Calculated properties

- C16H4Cl4N4 in P-1: r²SCAN+D3(BJ) unit-cell edge length a 5.755 angstrom, lattice constant b 6.127 angstrom, cell parameter along the c axis 10.38 angstrom, mass density 1.867 g/cm^3, average nearest-neighbor distance 1.318 angstrom, d_min(N–first shell) 1.293 angstrom
- tetragonal AlCuCo₂ in P4/mmm: r2SCAN (remark: doubtful: it relaxed to a cell whose proportions differ from the given one's by over 8%) lowest optical-branch frequency at the BZ center (negative for an imaginary mode) 182.6 cm^-1
- orthorhombic SnFeAgSe₄ in Imma, -1% biaxial strain in the (001) plane: PBEsol maximum distance from Ag to its first-shell neighbors 2.601 angstrom, strain perpendicular to the (001) plane 1.238 %
- cubic Mo₃Ti in Fm-3m, +1% biaxial strain in the (111) plane: r2SCAN volume per atom 16 Å³ per atom
- CuS2C2O6Cl6 in P-1: rev-vdW-DF2 volume per atom 16 Å³ per atom
- hexagonal NiTiGe in P-62m: TPSS DOS near EF (about ±0.2 eV) 0.655 states/eV per atom
- hexagonal WSSe in P-6m2, P-6m2 order with 0% unlike pairs: rev-vdW-DF2 volume per atom 19 Å³ per atom
- rhombohedral LaPbPSe in R3m: mTASK theoretical electronic band gap 1.8 eV
- tetragonal PbPt₅P in P4/mmm: MACE-MPA-0 (machine-learned potential) lowest optical-branch frequency at the BZ center (negative for an imaginary mode) 48.20 cm^-1
- monoclinic Mg₄SrO₅ in C2/m, +4.5% biaxial strain in the (001) plane: SCAN+rVV10 theoretical electronic band gap 4.1 eV
- tetragonal Pd₂Y₂O₅ in P4₂/m: HSE06 theoretical electronic band gap 3.1 eV
- cubic Mo₉Ta₃W₄ in Pm-3m, +2.4% biaxial strain in the (110) plane, other dimensions held: r2SCAN average nearest-neighbor distance 2.772 angstrom, d_min(Mo–first shell) 2.763 angstrom, maximum distance from Mo to its first-shell neighbors 2.840 angstrom
- tetragonal SnAl₂Te in I-42d: PBEsol volume per atom 30 Å³ per atom
- hexagonal PuS in P6₃/mmc, started as NiAs type: SevenNet-0 (machine-learned potential) (remark: doubtful: it relaxed to a cell whose proportions differ from the given one's by over 8%) elastic Debye temperature θD 194.7 K
- monoclinic IrSr₂ in C2/m: LDA heat of formation -0.1 eV per atom
- ZrMnZn3Hg in R3m, +1.6% uniaxial strain along [0001]: r2SCAN theoretical electronic band gap 0.0 eV
- tetragonal PbIrBa in P4/nmm, at 6 GPa: PBEsol reflectance at 589 nm 48.80 %, index of refraction n for 589 nm light 2.933, imaginary part of the refractive index at 589 nm 2.729, index of refraction n for 193 nm light 1.700, imaginary part of the refractive index at 193 nm 2.050
- C40 VSi₂, +0.5% biaxial strain in the (11-20) plane: PBEsol DOS near EF (about ±0.2 eV) 0.595 states/eV per atom, ΔE vs. the undeformed cell 0.961 meV/atom, average in-plane normal stress (+ tensile, − compressive) 2.378 GPa
- TaRuPd4 in F-43m: PBEsol+DMFT maximum dynamically screened moment of a d shell in the paramagnetic state 0.852 μ_B, largest instantaneous d-shell moment m_inst 1.704 μ_B, mass enhancement m*/m 1.870
- monoclinic SnCd₄SiO₈ in P2/m: r2SCAN (remark: doubtful) hole effective mass (harmonic mean over directions) 5.469 m_0
- tetragonal In₃AgAu₃Sb₂ in I-4m2, -1% biaxial strain in the (110) plane: PET-OMAD-S (machine-learned potential) volume per atom 23 Å³ per atom
- AgCuIn2S4 in I-42m: HSE06 volume per atom 23 Å³ per atom
- α-MoO3 in Pnma, +0.8% biaxial strain in the (100) plane: rev-vdW-DF2 ΔE vs. the undeformed cell 1.037 meV/atom, average in-plane normal stress (+ tensile, − compressive) 1.705 GPa
- trigonal GaIn₇Te₃Se₅ in P3m1, at 3 GPa: PET-MAD-S 1.6+D3(BJ) (machine-learned potential) volume per atom 28 Å³ per atom
- tetragonal PbCa₂O₄ in I4/mmm: r2SCAN theoretical electronic band gap 1.9 eV [measured: PbCa2O4 (orthorhombic, Pbam): band gap 2.94 eV (powder)]
- monoclinic C₁₃H₁₁Br₂N₂Sb in Cm, at 2 GPa: BEEF-vdW volume per atom 12 Å³ per atom [measured: C13H11Br2N2Sb (Cm) at ambient pressure: volume 12.23 Å³/atom (120 K, diffraction)]
- tetragonal Al₄CuIr₃ in I4/mmm, I4/mmm order with 42% unlike pairs: PBEsol DOS near EF (about ±0.4 eV) 0.275 states/eV per atom
- monoclinic NbTaC₂ in Pm: PET-MAD-S 1.6 (machine-learned potential) isotropic aggregate VS 3.397 km s⁻¹, elastic Debye temperature θD 502.8 K
- tetragonal TaCs₂OBr₅ in I4mm, at 3 GPa: PBEsol volume per atom 28 Å³ per atom
- TaMnC in P-62m: r2SCAN DOS near EF (about ±0.2 eV) 0.515 states/eV per atom
- cubic InCoFeTi in F-43m: MACE-MPA-0 (machine-learned potential) polycrystalline shear modulus in the Voigt-Reuss-Hill approximation 63.76 GPa, E_Hill 165.4 GPa, single-crystal elastic constant C11 189.4 GPa, single-crystal elastic constant C12 108.6 GPa, single-crystal elastic constant C44 86.62 GPa, polycrystalline Poisson's ratio ν (Hill average) 0.297
- trigonal W₂SnS₈ in P-3m1: SOGGA DOS near EF (about ±0.4 eV) 0.489 states/eV per atom